Q: What does DFT (LDA) give for layered hexagonal MgMoN<sub>2</sub> (at 3 gigapascals)?
A: The atomic volume is 9 Å³ per atom.
Measurements on MgMoN2 (P63/mmc) at ambient pressure find a volume of 9.68 Å³/atom (298 K, diffraction).

Q: What does DFT-r2SCAN give for LaRu<sub>2</sub>RhB<sub>2</sub> in Cmmm, #65 (lattice fixed to that of YRu<sub>2</sub>RhB<sub>2</sub>)?
A: The computed VBM–CBM gap is 0.0 eV.